Q: What does DFT (PBE) give for InScAl2O6 (P2_1/c, No. 14)?
A: The shortest interatomic distance d_min is 1.777 Å.

Q: What does DFT (PBEsol) give for the (11-20) surface of TiCrC2 (R-3m, No. 166) (film thickness 7.3 Å) (remark: doubtful)?
A: The work function is 4.42 eV.

Task: estimate the DFT (LDA) result for BaAgNiP2 (I-4m2, No. 119).
Answer: V/N 18.8 Å3/atom

Q: What does DFT (LDA) give for the (11-20) surface of InGaAlN3 (P3m1) (9.9 Å film)?
A: The electron affinity is 4.74 eV.

Task: estimate the DFT (PBEsol) result for the neutral silicon vacancy in zirconium silicon sulfide (Cmme, No. 67) (+1.6% biaxial strain in the (110) plane, 24-atom supercell).
Answer: mean outward relaxation of the nearest neighbours around the defect -0.006 Å and maximum host-atom displacement 0.073 Å

Task: estimate the DFT (LDA) result for ordered GaAs0.5Sb0.5 (P3m1, No. 156).
Answer: density of states N(E) averaged over approximately E_F ± 0.2 eV 0.038 states/eV per atom

Task: estimate the DFT (PBEsol) result for the (010) surface of TiPdSi2 (P2_1/m, No. 11) (film thickness 5.3 Å).
Answer: average distance from each atom to its closest neighbor 2.426 Å, slab thickness d between the centres of the outermost atoms 3.966 Å and shortest interatomic distance d_min 2.366 Å

Q: What does optB86b-vdW give for a free-standing 2D crystal of germanium phosphide (C2/m, No. 12) (number of layers: 2)?
A: The valence band maximum below the vacuum level is 5.06 eV.

As measured, bulk Nb2O5 (orthorhombic, Pbam) has a band gap of 3.5 eV.
Q: What does HSE06@PBE give for a free-standing 2D crystal of niobium pentoxide (P2_1/m, No. 11) (1 layer thick)?
A: The calculated band-gap energy is 4.82 eV.

Q: What does PET-OMat-S (machine-learned potential) give for Zn substituting for Co in CoNiSi4 (P4/mmm) (1 in 4)?
A: The substitutional energy is 3.26 eV.

Q: What does DFT (LDA) give for the (100) surface of In2AlN3 (Cmc2_1, No. 36) (film thickness 5.1 Å)?
A: The electron affinity is 4.68 eV.

Task: estimate the MACE-MPA-0 (machine-learned potential) result for the (110) surface of Ca2SrPBi (P4/mmm) (9.2 Å film).
Answer: γ_surf 0.42 J m-2

Task: estimate the r²SCAN+D3(BJ)-ATM result for a substitutional bismuth impurity at the germanium site (site 1 of 5) in ordered Ge2.5Si0.5N4 (Pm, No. 6) (1/10 substitution).
Answer: calculated E_gap (HOMO-LUMO) 0.000 eV

Q: What does DFT (PBE) give for the (100) surface of CoFe (Cmmm) (8.3 Å film)?
A: The density of states N(E) averaged over approximately E_F ± 0.2 eV is 1.022 states/eV per atom, the spin polarization ratio near the Fermi energy is -73.98 % and the largest local magnetic moment (spin contribution) is 2.804 μB.

Task: estimate the DFT (PBEsol) result for a substitutional zinc impurity at the palladium site in Ag4PdCuSn2 (Pm, No. 6) (1/4 substitution).
Answer: density of states N(E) averaged over approximately E_F ± 0.4 eV 0.291 states/eV per atom

Q: What does DFT (PBEsol) give for Mg2GeSiN4 (Pc)?
A: The effective mass of electrons is 0.30 m_0.

Q: What does DFT (PBE) give for the (100) surface of ordered W0.5Mo0.5 (Cmmm, No. 65) (film thickness 6.4 Å)?
A: The density of states N(E) averaged over approximately E_F ± 0.2 eV is 1.256 states/eV per atom.

Task: estimate the DFT (PBEsol) result for the (010) surface of Fe5CoNi2 (Cmm2, No. 35) (film thickness 5.8 Å).
Answer: density of states N(E) averaged over approximately E_F ± 0.2 eV 1.010 states/eV per atom, spin polarization ratio near the Fermi energy -56.42 % and largest local magnetic moment (spin contribution) 2.891 μB

Task: estimate the HSE03 result for a sheet of Sn2Ge3S7Se3 (remark: doubtful).
Answer: valence band maximum below the vacuum level 6.40 eV

Q: What does PET-OMAD-S (machine-learned potential) give for Tl2PbSnTe4 (C2/m, No. 12)?
A: The V/N is 31.9 Å3/atom.

Q: What does PBE+D3(BJ) give for a sheet of Hf3SSe5 (Cm) (1 layer)?
A: The formation enthalpy is -1.28 eV per atom.

Measurements on YOF (R-3m) find a band gap of 7.2 eV (powder).
Q: What does DFT (r2SCAN) give for tetragonal yttrium oxyfluoride?
A: The calculated direct band gap is 5.808 eV.

Task: estimate the DFT (PBEsol) result for CdB2H8 (P4_2nm, No. 102).
Answer: V/N 9.1 Å3/atom

Task: estimate the PET-OMat-S (machine-learned potential) result for the (100) surface of ordered YSc0.5In0.5N2 (I4/mmm, No. 139) (film thickness 9.5 Å).
Answer: γ_surf 0.84 J m-2